Simulation summary

At the Boltzmann equation in r2SCAN level, Al<sub>4</sub>Mn<sub>5</sub>CdAs<sub>4</sub>Se<sub>6</sub> (space group No. 160) shows a share of the lattice thermal conductivity that is tunnelling between modes at 300 K by the Boltzmann equation in r2SCAN of 2.20 % and a mean width of the phonons, as a share of their frequency, in r2SCAN at 300 K of 1.2 %. According to Boltzmann equation in r2SCAN, IrRu<sub>3</sub>Sn<sub>6</sub>LaTe<sub>6</sub> (space group No. 148) has a share of the lattice thermal conductivity that is tunnelling between modes at 300 K by the Boltzmann equation in r2SCAN of 28.00 %, a ratio of the best direction's lattice thermal conductivity to the worst's at 300 K by the Boltzmann equation in r2SCAN of 1.09, a lattice thermal conductivity in its worst direction at 300 K by the Boltzmann equation in r2SCAN of 0.82 W/(m K), a mean width of the phonons, as a share of their frequency, at 300 K by the Boltzmann equation in r2SCAN of 3.30 % and a mean lattice thermal conductivity in r2SCAN at 300 K of 0.84 W/(m K). At the Boltzmann equation in r2SCAN level, Ta<sub>3</sub>Zr<sub>8</sub>SbO<sub>26</sub> (space group No. 5) shows a share of the lattice thermal conductivity that is tunnelling between modes at 300 K by the Boltzmann equation in r2SCAN of 15.99 %, a mean width of the phonons, as a share of their frequency, in r2SCAN at 300 K of 1.7 % and a mean lattice thermal conductivity in r2SCAN at 300 K of 5.02 W/(m K). According to Boltzmann equation in r2SCAN, W<sub>4</sub>AlLiSi<sub>7</sub>N<sub>16</sub> (space group No. 160) has a share of the lattice thermal conductivity that is tunnelling between modes at 300 K by the Boltzmann equation in r2SCAN of 0.94 %, a mean width of the phonons, as a share of their frequency, at 300 K by the Boltzmann equation in r2SCAN of 0.53 % and a mean lattice thermal conductivity in r2SCAN at 300 K of 95.3 W/(m K). At the Boltzmann equation in r2SCAN level, B<sub>4</sub>C (space group No. 8) shows a share of the lattice thermal conductivity that is tunnelling between modes at 300 K by the Boltzmann equation in r2SCAN of 0.21 %, a ratio of the best direction's lattice thermal conductivity to the worst's at 300 K by the Boltzmann equation in r2SCAN of 1.16, a lattice thermal conductivity in its worst direction at 300 K by the Boltzmann equation in r2SCAN of 144.21 W/(m K), a mean width of the phonons, as a share of their frequency, at 300 K by the Boltzmann equation in r2SCAN of 0.18 % and a mean lattice thermal conductivity in r2SCAN at 300 K of 154.9 W/(m K). When B4C (B4C type, R-3m) is measured, the thermal conductivity is 27 W/(m K). According to Boltzmann equation in r2SCAN, CeCmO<sub>4</sub> (space group No. 129) has a share of the lattice thermal conductivity that is tunnelling between modes at 300 K by the Boltzmann equation in r2SCAN of 8.46 % and a mean width of the phonons, as a share of their frequency, at 300 K by the Boltzmann equation in r2SCAN of 2.36 %. At the Boltzmann equation in r2SCAN level, pyrite-type NiSe<sub>2</sub> (space group No. 205) shows a share of the lattice thermal conductivity that is tunnelling between modes at 300 K by the Boltzmann equation in r2SCAN of 2.41 % and a mean width of the phonons, as a share of their frequency, at 300 K by the Boltzmann equation in r2SCAN of 0.65 %. According to Boltzmann equation in r2SCAN, ordered CdSiAs<sub>0.5</sub>P<sub>1.5</sub> (space group No. 5) has a share of the lattice thermal conductivity that is tunnelling between modes at 300 K by the Boltzmann equation in r2SCAN of 0.73 %, a ratio of the best direction's lattice thermal conductivity to the worst's at 300 K by the Boltzmann equation in r2SCAN of 1.08, a lattice thermal conductivity in its worst direction at 300 K by the Boltzmann equation in r2SCAN of 9.74 W/(m K), a mean width of the phonons, as a share of their frequency, at 300 K by the Boltzmann equation in r2SCAN of 0.94 % and a mean lattice thermal conductivity at 300 K by the Boltzmann equation in r2SCAN of 10.10 W/(m K). At the Boltzmann equation in r2SCAN level, V<sub>2</sub>Mg<sub>4</sub>O<sub>9</sub> (space group No. 165) shows a share of the lattice thermal conductivity that is tunnelling between modes at 300 K by the Boltzmann equation in r2SCAN of 18.48 %, a ratio of the best direction's lattice thermal conductivity to the worst's at 300 K by the Boltzmann equation in r2SCAN of 1.12, a lattice thermal conductivity in its worst direction at 300 K by the Boltzmann equation in r2SCAN of 4.57 W/(m K), a mean width of the phonons, as a share of their frequency, at 300 K by the Boltzmann equation in r2SCAN of 2.92 % and a mean lattice thermal conductivity at 300 K by the Boltzmann equation in r2SCAN of 4.75 W/(m K). According to Boltzmann equation in r2SCAN, Sc<sub>2</sub>Ba<sub>3</sub>F<sub>12</sub> (space group No. 127) has a share of the lattice thermal conductivity that is tunnelling between modes at 300 K by the Boltzmann equation in r2SCAN of 23.62 %, a ratio of the best direction's lattice thermal conductivity to the worst's at 300 K by the Boltzmann equation in r2SCAN of 1.14, a lattice thermal conductivity in its worst direction at 300 K by the Boltzmann equation in r2SCAN of 1.80 W/(m K), a mean width of the phonons, as a share of their frequency, at 300 K by the Boltzmann equation in r2SCAN of 4.14 % and a mean lattice thermal conductivity in r2SCAN at 300 K of 1.9 W/(m K). According to Boltzmann equation in r2SCAN+rVV10, Bi<sub>2</sub>TeS<sub>2</sub> (space group No. 160) has a share of the lattice thermal conductivity that is tunnelling between modes at 300 K by the Boltzmann equation in r2SCAN of 10.13 %, a ratio of the best direction's lattice thermal conductivity to the worst's at 300 K by the Boltzmann equation in r2SCAN of 2.56, a lattice thermal conductivity in its worst direction at 300 K by the Boltzmann equation in r2SCAN of 0.83 W/(m K), a mean width of the phonons, as a share of their frequency, at 300 K by the Boltzmann equation in r2SCAN of 4.61 % and a mean lattice thermal conductivity at 300 K by the Boltzmann equation in r2SCAN of 1.69 W/(m K). According to Boltzmann equation in r2SCAN, MgCo2O4 (space group P4122) has a share of the lattice thermal conductivity that is tunnelling between modes at 300 K by the Boltzmann equation in r2SCAN of 1.69 % and a mean width of the phonons, as a share of their frequency, at 300 K by the Boltzmann equation in r2SCAN of 0.58 %. According to Boltzmann equation in r2SCAN+rVV10, ordered TlIn<sub>0.5</sub>Ga<sub>0.5</sub>Te<sub>2</sub> (space group No. 125) has a share of the lattice thermal conductivity that is tunnelling between modes at 300 K by the Boltzmann equation in r2SCAN of 18.98 %, a ratio of the best direction's lattice thermal conductivity to the worst's at 300 K by the Boltzmann equation in r2SCAN of 3.07, a lattice thermal conductivity in its worst direction at 300 K by the Boltzmann equation in r2SCAN of 0.25 W/(m K), a mean width of the phonons, as a share of their frequency, at 300 K by the Boltzmann equation in r2SCAN of 6.54 % and a mean lattice thermal conductivity at 300 K by the Boltzmann equation in r2SCAN of 0.43 W/(m K). According to Boltzmann equation in r2SCAN, Sr<sub>3</sub>BaCs<sub>4</sub>Sb<sub>3</sub>AsO<sub>12</sub> (space group No. 143) has a share of the lattice thermal conductivity that is tunnelling between modes at 300 K by the Boltzmann equation in r2SCAN of 20.91 %, a ratio of the best direction's lattice thermal conductivity to the worst's at 300 K by the Boltzmann equation in r2SCAN of 2.35, a lattice thermal conductivity in its worst direction at 300 K by the Boltzmann equation in r2SCAN of 0.54 W/(m K), a mean width of the phonons, as a share of their frequency, at 300 K by the Boltzmann equation in r2SCAN of 4.38 % and a mean lattice thermal conductivity in r2SCAN at 300 K of 1.03 W/(m K). At the Boltzmann equation in r2SCAN level, Ti<sub>3</sub>Sc<sub>4</sub>O<sub>12</sub> (space group No. 2) shows a share of the lattice thermal conductivity that is tunnelling between modes at 300 K by the Boltzmann equation in r2SCAN of 36.63 %, a ratio of the best direction's lattice thermal conductivity to the worst's at 300 K by the Boltzmann equation in r2SCAN of 1.35, a lattice thermal conductivity in r2SCAN at 300 K in the worst direction of 2.80 W/(m K), a mean width of the phonons, as a share of their frequency, at 300 K by the Boltzmann equation in r2SCAN of 3.81 % and a mean lattice thermal conductivity at 300 K by the Boltzmann equation in r2SCAN of 3.26 W/(m K). At the Boltzmann equation in r2SCAN level, ordered GaAs<sub>0.75</sub>P<sub>0.25</sub> (space group No. 215) shows a share of the lattice thermal conductivity that is tunnelling between modes at 300 K by the Boltzmann equation in r2SCAN of 0.99 %, a ratio of the best direction's lattice thermal conductivity to the worst's at 300 K by the Boltzmann equation in r2SCAN of 1.00, a lattice thermal conductivity in its worst direction at 300 K by the Boltzmann equation in r2SCAN of 38.24 W/(m K), a mean width of the phonons, as a share of their frequency, at 300 K by the Boltzmann equation in r2SCAN of 0.56 % and a mean lattice thermal conductivity at 300 K by the Boltzmann equation in r2SCAN of 38.24 W/(m K). At the Boltzmann equation in r2SCAN level, ThH2S (space group No. 59) shows a share of the lattice thermal conductivity that is tunnelling between modes at 300 K by the Boltzmann equation in r2SCAN of 0.51 %, a ratio of the best direction's lattice thermal conductivity to the worst's at 300 K by the Boltzmann equation in r2SCAN of 2.28, a lattice thermal conductivity in its worst direction at 300 K by the Boltzmann equation in r2SCAN of 8.60 W/(m K), a mean width of the phonons, as a share of their frequency, at 300 K by the Boltzmann equation in r2SCAN of 1.26 % and a mean lattice thermal conductivity in r2SCAN at 300 K of 14.2 W/(m K). According to Boltzmann equation in r2SCAN, PdAg<sub>2</sub>O<sub>3</sub> (space group No. 185) has a share of the lattice thermal conductivity that is tunnelling between modes at 300 K by the Boltzmann equation in r2SCAN of 6.63 %, a ratio of the best direction's lattice thermal conductivity to the worst's at 300 K by the Boltzmann equation in r2SCAN of 1.12, a lattice thermal conductivity in its worst direction at 300 K by the Boltzmann equation in r2SCAN of 3.00 W/(m K), a mean width of the phonons, as a share of their frequency, at 300 K by the Boltzmann equation in r2SCAN of 1.82 % and a mean lattice thermal conductivity at 300 K by the Boltzmann equation in r2SCAN of 3.13 W/(m K). According to Boltzmann equation in r2SCAN, WO<sub>3</sub> (space group No. 57) has a share of the lattice thermal conductivity that is tunnelling between modes at 300 K by the Boltzmann equation in r2SCAN of 11.11 %, a ratio of the best direction's lattice thermal conductivity to the worst's at 300 K by the Boltzmann equation in r2SCAN of 1.89, a lattice thermal conductivity in its worst direction at 300 K by the Boltzmann equation in r2SCAN of 5.37 W/(m K), a mean width of the phonons, as a share of their frequency, at 300 K by the Boltzmann equation in r2SCAN of 1.84 % and a mean lattice thermal conductivity in r2SCAN at 300 K of 7.1 W/(m K). At the Boltzmann equation in r2SCAN level, baddeleyite-type HfO<sub>2</sub> shows a share of the lattice thermal conductivity that is tunnelling between modes at 300 K by the Boltzmann equation in r2SCAN of 2.87 %, a ratio of the best direction's lattice thermal conductivity to the worst's at 300 K by the Boltzmann equation in r2SCAN of 1.34, a lattice thermal conductivity in r2SCAN at 300 K in the worst direction of 10.3 W/(m K), a mean width of the phonons, as a share of their frequency, at 300 K by the Boltzmann equation in r2SCAN of 1.39 % and a mean lattice thermal conductivity at 300 K by the Boltzmann equation in r2SCAN of 12.34 W/(m K). When it is measured, the thermal conductivity is 1.14 W/(m K) (monoclinic). At the Boltzmann equation in r2SCAN level, NbCoSn (space group F-43m) shows a share of the lattice thermal conductivity that is tunnelling between modes at 300 K by the Boltzmann equation in r2SCAN of 1.00 %, a ratio of the best direction's lattice thermal conductivity to the worst's at 300 K by the Boltzmann equation in r2SCAN of 1.00, a lattice thermal conductivity in its worst direction at 300 K by the Boltzmann equation in r2SCAN of 22.62 W/(m K), a mean width of the phonons, as a share of their frequency, at 300 K by the Boltzmann equation in r2SCAN of 0.60 % and a mean lattice thermal conductivity in r2SCAN at 300 K of 22.62 W/(m K). Experiment gives NbCoSn (F-43m) a thermal conductivity of 9.8 W/(m K) (polycrystal, 323 K, less the electrons' part, laser flash). According to Boltzmann equation in r2SCAN+rVV10, InAuSiTe<sub>4</sub> (space group No. 5) has a share of the lattice thermal conductivity that is tunnelling between modes at 300 K by the Boltzmann equation in r2SCAN of 4.30 %, a ratio of the best direction's lattice thermal conductivity to the worst's at 300 K by the Boltzmann equation in r2SCAN of 3.91, a lattice thermal conductivity in its worst direction at 300 K by the Boltzmann equation in r2SCAN of 0.43 W/(m K), a mean width of the phonons, as a share of their frequency, at 300 K by the Boltzmann equation in r2SCAN of 2.63 % and a mean lattice thermal conductivity at 300 K by the Boltzmann equation in r2SCAN of 1.02 W/(m K). At the Boltzmann equation in r2SCAN level, PtNiO<sub>3</sub> (space group No. 14) shows a share of the lattice thermal conductivity that is tunnelling between modes at 300 K by the Boltzmann equation in r2SCAN of 1.02 % and a mean width of the phonons, as a share of their frequency, at 300 K by the Boltzmann equation in r2SCAN of 0.75 %. According to Boltzmann equation in r2SCAN+rVV10, ZrMo2O8 (space group C2/m) has a share of the lattice thermal conductivity that is tunnelling between modes at 300 K by the Boltzmann equation in r2SCAN of 20.00 %, a ratio of the best direction's lattice thermal conductivity to the worst's at 300 K by the Boltzmann equation in r2SCAN of 1.83, a lattice thermal conductivity in r2SCAN with dispersion forces at 300 K in the worst direction of 1.51 W/(m K), a mean width of the phonons, as a share of their frequency, in r2SCAN with dispersion forces at 300 K of 5.0 % and a mean lattice thermal conductivity at 300 K by the Boltzmann equation in r2SCAN of 2.12 W/(m K). According to Boltzmann equation in r2SCAN, HfLu<sub>4</sub>Ge<sub>2</sub>O<sub>12</sub> (space group No. 8) has a share of the lattice thermal conductivity that is tunnelling between modes at 300 K by the Boltzmann equation in r2SCAN of 3.79 %, a ratio of the best direction's lattice thermal conductivity to the worst's at 300 K by the Boltzmann equation in r2SCAN of 1.22, a lattice thermal conductivity in its worst direction at 300 K by the Boltzmann equation in r2SCAN of 10.71 W/(m K), a mean width of the phonons, as a share of their frequency, at 300 K by the Boltzmann equation in r2SCAN of 1.28 % and a mean lattice thermal conductivity in r2SCAN at 300 K of 11.7 W/(m K). At the Boltzmann equation in r2SCAN+rVV10 level, Zr2Co2SnTe (space group Pmc21) shows a share of the lattice thermal conductivity that is tunnelling between modes at 300 K by the Boltzmann equation in r2SCAN of 3.89 % and a mean width of the phonons, as a share of their frequency, at 300 K by the Boltzmann equation in r2SCAN of 1.08 %. At the Boltzmann equation in r2SCAN+rVV10 level, Sn<sub>3</sub>Co<sub>4</sub>LaSb<sub>9</sub> (space group No. 146) shows a share of the lattice thermal conductivity that is tunnelling between modes at 300 K by the Boltzmann equation in r2SCAN of 4.28 %, a ratio of the best direction's lattice thermal conductivity to the worst's at 300 K by the Boltzmann equation in r2SCAN of 1.08, a lattice thermal conductivity in its worst direction at 300 K by the Boltzmann equation in r2SCAN of 4.14 W/(m K), a mean width of the phonons, as a share of their frequency, at 300 K by the Boltzmann equation in r2SCAN of 0.73 % and a mean lattice thermal conductivity at 300 K by the Boltzmann equation in r2SCAN of 4.25 W/(m K). According to Boltzmann equation in r2SCAN, HfLa<sub>2</sub>O<sub>5</sub> (space group No. 62) has a share of the lattice thermal conductivity that is tunnelling between modes at 300 K by the Boltzmann equation in r2SCAN of 7.83 %, a ratio of the best direction's lattice thermal conductivity to the worst's at 300 K by the Boltzmann equation in r2SCAN of 2.32, a lattice thermal conductivity in r2SCAN at 300 K in the worst direction of 3.70 W/(m K), a mean width of the phonons, as a share of their frequency, at 300 K by the Boltzmann equation in r2SCAN of 2.36 % and a mean lattice thermal conductivity at 300 K by the Boltzmann equation in r2SCAN of 5.40 W/(m K). At the Boltzmann equation in r2SCAN+rVV10 level, GaGe<sub>2</sub>SbTe<sub>6</sub> (space group No. 163) shows a share of the lattice thermal conductivity that is tunnelling between modes at 300 K by the Boltzmann equation in r2SCAN of 11.00 %, a ratio of the best direction's lattice thermal conductivity to the worst's at 300 K by the Boltzmann equation in r2SCAN of 2.31, a lattice thermal conductivity in its worst direction at 300 K by the Boltzmann equation in r2SCAN of 0.73 W/(m K), a mean width of the phonons, as a share of their frequency, at 300 K by the Boltzmann equation in r2SCAN of 3.70 % and a mean lattice thermal conductivity at 300 K by the Boltzmann equation in r2SCAN of 1.38 W/(m K). According to Boltzmann equation in r2SCAN, ScInB<sub>2</sub>O<sub>6</sub> (space group No. 148) has a share of the lattice thermal conductivity that is tunnelling between modes at 300 K by the Boltzmann equation in r2SCAN of 2.08 %, a ratio of the best direction's lattice thermal conductivity to the worst's at 300 K by the Boltzmann equation in r2SCAN of 1.17, a lattice thermal conductivity in its worst direction at 300 K by the Boltzmann equation in r2SCAN of 12.61 W/(m K), a mean width of the phonons, as a share of their frequency, at 300 K by the Boltzmann equation in r2SCAN of 1.10 %, a mean lattice thermal conductivity at 300 K by the Boltzmann equation in r2SCAN of 14.00 W/(m K) and a mean lattice thermal conductivity in r2SCAN at 300 K in grains of 20 nm of 4.9 W/(m K). According to Boltzmann equation in r2SCAN, HfSnO4 (space group P21212) has a share of the lattice thermal conductivity that is tunnelling between modes at 300 K by the Boltzmann equation in r2SCAN of 2.00 %, a ratio of the best direction's lattice thermal conductivity to the worst's at 300 K by the Boltzmann equation in r2SCAN of 1.68, a lattice thermal conductivity in r2SCAN at 300 K in the worst direction of 9.10 W/(m K), a mean width of the phonons, as a share of their frequency, at 300 K by the Boltzmann equation in r2SCAN of 1.11 % and a mean lattice thermal conductivity at 300 K by the Boltzmann equation in r2SCAN of 13.01 W/(m K). At the Boltzmann equation in r2SCAN level, In<sub>2</sub>CdGeN<sub>4</sub> (space group No. 62) shows a share of the lattice thermal conductivity that is tunnelling between modes at 300 K by the Boltzmann equation in r2SCAN of 0.87 %, a ratio of the best direction's lattice thermal conductivity to the worst's at 300 K by the Boltzmann equation in r2SCAN of 1.29, a lattice thermal conductivity in its worst direction at 300 K by the Boltzmann equation in r2SCAN of 19.79 W/(m K), a mean width of the phonons, as a share of their frequency, at 300 K by the Boltzmann equation in r2SCAN of 0.61 % and a mean lattice thermal conductivity in r2SCAN at 300 K of 22.6 W/(m K).